Computed values

Compound & Space group & Functional & Computed band gap [eV] & experiment \\
\hline
spinel Cr2CdSe4 & Fd-3m, #227 & vdW-DF-cx & 0.27 & band gap = 1.3 eV (300 K) \\
BaV2O5(SeO3) & Pnma & HSE06 hybrid DFT & 3.30 & band gap = 2.13 eV (powder, UV-vis diffuse reflectance) \\